Simulation summary

When a neutral Ti_i center in tetragonal TiSiO4 (I-4m2) ((001) biaxial strain ε = -1.5% (indexed on the ordered crystal's axes), 24 atoms per cell) is calculated with GGA-PBE (remark: doubtful), the largest spin moment on one atom is 1.261 μB. When hexagonal Ta2NbN3 (P-62m) is calculated with GGA-PBE (remark: doubtful: it includes the strain energy of another functional's geometry), the energy of formation is -1.16 eV/atom. We ran GGA-PBEsol on trigonal Cd6S5Te (P3m1) and found that its bulk modulus is 57 GPa. We ran r2SCAN+D3(BJ) on monoclinic TiPtSe3Te (Pm) and found that its volume is 22.7 Å³/atom. We ran DFT-LDA on the (101) face of tetragonal FeMn (P4/mmm) (film 15.8 angstroms in thickness) (remark: doubtful) and found that its computed band gap is 0.00 eV. When a neutral Al vacancy (site 1 of 2) in ZnAl2Se4 (I-4) (35-atom cell) is calculated with DFT-LDA, the net spin moment of the cell is 1 μB and the largest spin moment on one atom is 0.447 μB. When the (111) surface of Pd (Fm-3m) is measured, the work function is 5.55 eV ((111) face). When the (111) face of Pd (film 9.0 angstroms in thickness) is calculated with GGA-PBEsol, the work function is 5.39 eV. We ran HSE on a sheet of FeNiI2Br2 and found that its largest spin moment on one atom is 3.578 μB. When a neutral V_Zr center in tetragonal ZrSiO (P4/nmm) (24 atoms per supercell, pure elements as reference) is calculated with r²SCAN, the defect formation energy is 3.15 eV. We ran GGA-PBE on the (001) face of rutile HfO2 (film 8.1 angstroms in thickness) and found that its ionization energy is 5.22 eV. When a Nb_Ti center in half-Heusler TiFeSb (1 out of 8) is calculated with RPBE (remark: doubtful: it includes the strain energy of another functional's geometry), the substitution energy is 0.17 eV. We ran r²SCAN on the (100) face of orthorhombic RuNi2Al3 (Cmmm) (film 6.1 angstroms in thickness) and found that its work function is 4.85 eV.